According to r2SCAN, Mg13TlPb5 [P3m1] has a heat of formation of -0.1 eV per atom.

At the r2SCAN level, ZrNiGe [Pnma] shows a heat of formation of -0.8 eV per atom.

According to r2SCAN+U, BaMnIrO6 [P312] has a heat of formation of -1.8 eV per atom.

According to r2SCAN, Re7B3 [P63mc] has a heat of formation of -0.2 eV per atom.

According to r2SCAN, Yb2FeP2 [P63/mmc] has a heat of formation of -1.1 eV per atom.

At the PBE level, CaAuSb [F-43m] shows a heat of formation of -0.8 eV per atom.

According to r2SCAN, CrRu [Cmcm] has a heat of formation of 0.2 eV per atom.

According to r2SCAN, Li2LaGe2 [I4/mmm] has a heat of formation of -0.7 eV per atom.

According to r2SCAN+rVV10, Tl2InBr3 [Cmcm] has a heat of formation of -0.9 eV per atom.

At the r2SCAN+U level, Bi2CoO6 [P-31m] shows a heat of formation of -1.0 eV per atom.

At the r2SCAN level, Na2RuF6 [P-31m] shows a heat of formation of -2.5 eV per atom.

At the r2SCAN level, CdZn(CO3)2 [R-3] shows a heat of formation of -1.5 eV per atom.

At the r2SCAN+rVV10 level, RbAuSi4As4 [P2/m] shows a heat of formation of -0.2 eV per atom.

According to r2SCAN, K2FeIO6 [P-3m1] has a heat of formation of -1.2 eV per atom.

At the r2SCAN level, YNi2ZnAl6 [P6/mmm] shows a heat of formation of -0.4 eV per atom.

According to r2SCAN+U, CoSbOF5 [P2/c] has a heat of formation of -2.3 eV per atom.

According to r2SCAN+rVV10, MnCoP [P4/nmm] has a heat of formation of -0.6 eV per atom.

According to PBE, CrBeB [Cmcm] has a heat of formation of -0.3 eV per atom.

At the r2SCAN+rVV10 level, KF3 [R-3m] shows a heat of formation of -1.6 eV per atom.

According to r2SCAN+rVV10, NaAuTe [R-3c] has a heat of formation of -0.5 eV per atom.

According to r2SCAN, LiHgO [R-3m] has a heat of formation of -1.2 eV per atom.

According to r2SCAN, C14 Laves phase YRe2 has a heat of formation of -0.2 eV per atom. In experiments on YRe2 (P63/mmc), the formation enthalpy is -32.45 kcal/mol, or -0.4691 eV/atom (298 K).

At the PBE level, LiBe2H5 [Pmc21] shows a heat of formation of -0.1 eV per atom.

According to r2SCAN+U+rVV10, VF3 [Pnma] has a heat of formation of -3.2 eV per atom. In the lab, VF3 (R-3c) shows a formation enthalpy of -1263 kJ/mol (quoted experimental enthalpy).